Computed values

MgRh4ZnGa2 in P4/mmm, Co substitutional on Zn, substitution level 1/4
functional: GGA-PBEsol
electronic density of states near the Fermi level (within about 0.4 eV): 0.437 states/eV per atom
spin polarization around the Fermi energy: -22.66 %
total magnetic moment per cell: 2.737 μB
largest local magnetic moment (spin contribution): 1.947 μB

VSnS3Te in P3m1, neutral S on the Sn site, relative to the pure elements, supercell of 24 atoms
functional: PET-OMat-S (machine-learned potential)
remark: doubtful: it includes the strain energy of another functional's geometry
ΔEf: 2.71 eV

1T-platinum diselenide, Y substitutional on Pt, substitution level 1/9
functional: HSE06+D3(BJ)
remark: doubtful: it includes the strain energy of another functional's geometry
substitutional energy: -1.90 eV

Ti2Ni in Fd-3m, Pt substitutional on Ni, substitution level 1/8
functional: r²SCAN
electronic density of states near the Fermi level (within about 0.4 eV): 1.164 states/eV per atom

CaRhN in P42/mmc, neutral vacant N site, 24 atoms/cell
functional: r²SCAN
electronic density of states near the Fermi level (within about 0.4 eV): 0.603 states/eV per atom

Cd3HgSe3Te in P3m1, neutral native Cd interstitial, relative to the pure elements, supercell of 32 atoms
functional: optB88-vdW
remark: doubtful: it includes the strain energy of another functional's geometry
ΔEf: 0.61 eV

CaMg4Ag2 in P42/mnm, neutral vacant Mg site, relative to the pure elements, supercell of 28 atoms
functional: GGA-PBEsol
ΔEf: 1.23 eV

Al5P3As2 in C2, (100)-oriented surface, 17.6 Å thick film
functional: GGA-PBEsol
surface formation energy: 1.45 J m-2

SrCoNiP2 in I-4m2
functional: GGA-PBEsol
volume per atom: 16.1 Å³/atom

Y5NiAu4 in P4/mmm, (110)-oriented surface, 9.9 Å thick film
functional: r²SCAN
average distance from each atom to its closest neighbor: 2.879 Å
slab thickness between the outermost nuclei: 7.820 Å
shortest interatomic distance d_min: 2.642 Å

Ge7Si7C2 in Cm, neutral interstitial H atom, relative to the pure elements, supercell of 32 atoms
functional: r²SCAN
ΔEf: 0.20 eV

MgI2 in R-3m, sheet, 1 layer
functional: r2SCAN+D3(BJ)
theoretical band gap Eg: 4.29 eV

Cu4Zn3Al2 in P-3m1, (10-10) surface, 3.6 Å film
functional: LDA
theoretical band gap Eg: 0.00 eV

Sr2Pd4PAs3 in P-4m2, neutral As vacancy (4-fold site), 40-atom cell, from the pure elements
functional: r2SCAN+SOC
remark: doubtful: it includes the strain energy of another functional's geometry
ΔEf: 0.72 eV

IGZO in R3m, B substitutional on Ga, substitution level 1/4
functional: optB88-vdW
remark: doubtful: it includes the strain energy of another functional's geometry
substitutional energy: 0.89 eV

Rb2NaHgF6 in I4/m, (100)-oriented surface, 6.1 Å thick film
functional: r2SCAN+SOC
theoretical band gap Eg: 0.00 eV

HfZrCoSi2 in C2/m, neutral interstitial C atom, 30 atoms/cell
functional: r²SCAN
largest displacement magnitude among host-lattice atoms: 0.469 Å

Ca3CuIn3Si2 in P-62m, (10-10) surface, 18.7 Å film
functional: r²SCAN
surface formation energy: 0.92 J m-2

SrCo2Ga2 in I4/mmm, neutral vacant Co site, 25 atoms/cell
functional: PBEsol+DMFT
largest lasting magnetic moment of any d shell in the paramagnetic regime: 0.227 μB
largest instantaneous d-electron local moment: 1.409 μB

CaAuBiSe3 in P21/m, (001)-oriented surface, 9.5 Å thick film
functional: PBEsol+D3
remark: doubtful: it includes the strain energy of another functional's geometry
surface formation energy: 0.56 J m-2

Ca2AlTaO6 in P21/c, N substitutional on O (site 1 of 3), substitution level 1/24
functional: HSE
theoretical largest Eg near the Fermi energy: 2.712 eV
theoretical HOMO-LUMO energy gap ΔEHL: 2.257 eV
total magnetic moment per cell: 1 μB
largest local magnetic moment (spin contribution): 0.650 μB

Sc2ZrAlC in P4/mmm
functional: r²SCAN
lattice parameter a: 4.473 Å
unit-cell parameter c: 4.550 Å

RhAgF6 in R-3, Sb substitutional on Ag, substitution level 1/4
functional: r²SCAN
electronic density of states near the Fermi level (within about 0.4 eV): 0.408 states/eV per atom
spin polarization around the Fermi energy: -69.85 %
total magnetic moment per cell: 6 μB
largest local magnetic moment (spin contribution): 0.707 μB

FeCoNi3 in Cm
functional: optB86b-vdW
remark: doubtful: it includes the strain energy of another functional's geometry
formation enthalpy: -0.03 eV/atom

4H-tin(IV) sulfide, Re substitutional on Sn, substitution level 1/8
functional: HSE
remark: doubtful: it includes the strain energy of another functional's geometry
substitutional energy: 1.48 eV

V2Se in P4/nmm, sheet, 3 layers
functional: rVV10
electronic density of states near the Fermi level (within about 0.2 eV): 0.873 states/eV per atom

Na6OTe2 in P-3m1, (10-10)-oriented surface, 11.8 Å thick film
functional: HSE
surface formation energy: 0.37 J m-2

orthorhombic perovskite sodium iron trifluoride, (100)-oriented surface, 5.7 Å thick film
functional: HSE
IP: 5.26 eV

beta′-MoO3 in P21/c, Ir substituting for Mo (site 1 of 2), 1 in 8
functional: HSE
theoretical largest Eg near the Fermi energy: 1.427 eV
theoretical HOMO-LUMO energy gap ΔEHL: 1.427 eV
total magnetic moment per cell: 3 μB
largest local magnetic moment (spin contribution): 0.992 μB
expt.: undoped MoO3 (orthorhombic alpha-MoO3, Pnma): band gap = 3.2 eV

Ag3Br2Cl2 in P-1, (100) surface, 7.8 Å film
functional: mBEEF
EA: 6.49 eV

In5N2P3 in Cm
functional: HISS
theoretical band gap Eg: 0.39 eV

In2GeS in I-42d, (110)-oriented surface, 4.2 Å thick film
functional: r²SCAN
EA: 3.59 eV